Simulation summary

[PET-MAD-S 1.6 (machine-learned potential)] Ca4In4SbAs3 (R3m), P substituting for Sb, 1 in 4: substitution energy = -0.30 eV
[LAK] rock-salt CaTe (Fm-3m), (110) surface, 6.7 Å film: EA = 2.94 eV [experiment: CaTe (Fm-3m): electron affinity = 3.53 eV (temperature dependence of conductivity and thermionic emission)]
[LDA] Ge3Si7 (Cm), neutral F interstitial, 30-atom cell (remark: doubtful): total magnetic moment per cell = 0.000 Bohr magnetons, largest atomic spin magnetic moment = 0.000 Bohr magnetons
[PBE] TiHfSrBaO6 (Pmm2): volume per atom = 13.8 A^3/atom